Calculated properties

DFT-r2SCAN gives K8SeO3 in Pm-3m, cubic (remark: doubtful: it includes the strain energy of another functional's geometry) an energy of formation of -1.12 eV/atom. DFT-r2SCAN predicts that In3GaAlP5 in Imm2 has a hole mass (harmonic mean over directions) of 0.232 m_e. DFT-PBE gives Mo6CoPt in Pm-3 a density of states within about 0.2 eV of the Fermi level of 1.104 states/eV per atom, a spin polarisation near the Fermi level of -21.90 % and a largest spin moment on one atom of 1.167 μB. DFT (LDA) gives WMoN2 in Pmm2, orthorhombic (-0.75% [100] uniaxial strain) a density of states within about 0.2 eV of the Fermi level of 0.499 states/eV per atom, a mean Fermi velocity of 5.735 10⁵ m/s, an energy relative to the unstrained cell of 1.075 meV/atom and a uniaxial stress, positive in tension of -4.683 GPa. vdW-DF-cx predicts that SnGeO4 in Pmn2_1, orthorhombic (biaxially strained by +1% in the (010) plane) has a volume of 11.3 Å³/atom. DFT-PBEsol predicts that LaCu2 in P6/mmm has a density of states within about 0.2 eV of the Fermi level of 0.598 states/eV per atom, a mean Fermi velocity of 5.511 10⁵ m/s, a Drude plasma energy (mean over directions) of 5.266 eV, a Drude plasma energy (in the basal plane) of 5.676 eV, a Drude plasma energy (along c) of 4.333 eV and a resistivity times mean free path, ρλ (mean over directions) of 11.01 10⁻¹⁶ Ω m². SevenNet-0 (machine-learned potential) predicts that Nb4Co7Cu in P2/m, monoclinic (+1.5% [001] uniaxial strain) has a volume of 12.9 Å³/atom. PET-OMat-S (machine-learned potential) predicts that Hf2NbMoN4 in P3m1, trigonal (remark: without LO-TO splitting) has a top optical phonon of 482 cm-1. GW (G0W0@LDA) predicts that Mo2Se3Te in P3m1, trigonal has a calculated smallest direct gap of 1.453 eV. In the lab, Mo2Se3Te (alloy, P63/mmc) shows an optical gap of 1.42 eV (1 layer, photoluminescence peak). LAK gives NaHTeO4 in P2_1/c, monoclinic (remark: doubtful: it includes the strain energy of another functional's geometry) an energy of formation of -1.28 eV/atom. DFT (LDA) predicts that AgCdO2 in R-3m, rhombohedral has a density of states within about 0.2 eV of the Fermi level of 0.760 states/eV per atom and a mean Fermi velocity of 3.679 10⁵ m/s. DFT-PBE predicts that Ca2HfNbO6 in P4/mmm, tetragonal has an energy of formation of -3.05 eV/atom. DFT (LDA) gives MnO2 in P42/mnm (on the lattice of PtO2) a net moment of 1.00 μB/atom. PET-OMAD-S (machine-learned potential) predicts that LaFe4P12 in Im-3 (-1.6% uniaxial strain along [111]) has a volume of 13.6 Å³/atom. As measured, unstrained LaFe4P12 (Im-3) has a volume of 14.13 Å³/atom (diffraction). DFT-PBEsol predicts that RuRh in Cmmm, orthorhombic (at the lattice parameters of RuAg) has a calculated band gap of 0.00 eV. PBE+D3(BJ) predicts that Se in Pm-3m, cubic has a density of states within about 0.2 eV of the Fermi level of 0.479 states/eV per atom and a mean Fermi velocity of 16.35 10⁵ m/s. DFT-r2SCAN predicts that PtSb2 in P-3m1, trigonal has a density of 10.14 g/cm³, a mean distance to the nearest neighbour of 2.689 Å, a lattice constant a of 3.976 Å, a lattice constant c of 5.246 Å and a mean distance from the Sb site to its 3 nearest neighbours of 2.689 Å. As measured, PtSb2 (Pa-3) has a density of 10.964 g/cm³ (300 K). non-SCC DFTB (tight binding) gives α-cristobalite SiO2 (+2.4% biaxial strain parallel to (001), zero out-of-plane strain) an energy relative to the unstrained cell of 3.522 meV/atom and a mean in-plane stress, positive in tension of 1.692 GPa. DFT (LDA) predicts that TiVSi4 in P2/c, monoclinic (-1% [100] uniaxial strain) has a density of states within about 0.4 eV of the Fermi level of 0.370 states/eV per atom, an energy relative to the unstrained cell of 1.067 meV/atom and a uniaxial stress, positive in tension of -2.567 GPa. DFT-PBEsol gives Ti4Si3Ge in Pmmm, orthorhombic (biaxially strained by +1% in the (010) plane) a lattice constant a of 3.665 Å, a lattice constant b of 4.160 Å, a lattice constant c of 15.33 Å, a density of 4.951 g/cm³, a mean distance to the nearest neighbour of 2.643 Å and a shortest distance from Si to its first shell of neighbours of 2.624 Å. DFT-PBE gives InAlAsSb in R3m (-3.6% biaxial strain in the (0001) plane) (remark: without LO-TO splitting) a top optical phonon of 343 cm-1. DFT (LDA) predicts that cubic K3Sb (remark: without LO-TO splitting) has a top optical phonon of 122 cm-1. rev-vdW-DF2 gives Sc2O3 in R-3c, rhombohedral (-1% [1-100] uniaxial strain) an energy relative to the unstrained cell of 0.848 meV/atom and a uniaxial stress, positive in tension of -2.308 GPa. PET-OMAD-S+D3(BJ) (machine-learned potential) predicts that Mo2SeTe3 in P3m1, trigonal (biaxially strained by -2.25% in the (0001) plane) has a volume of 21.1 Å³/atom.